{"compound": "wurtzite-derived Zn2PN3", "method": "hybrid DFT (HSE06)", "calculated band gap [eV]": 4.2, "experiment": "band gap 3.7 eV (powder, diffuse reflectance)"}
{"compound": "La4Pd2Zn2BC", "space_group": "I4/mmm", "method": "AM05", "energy of formation [eV/atom]": -0.2}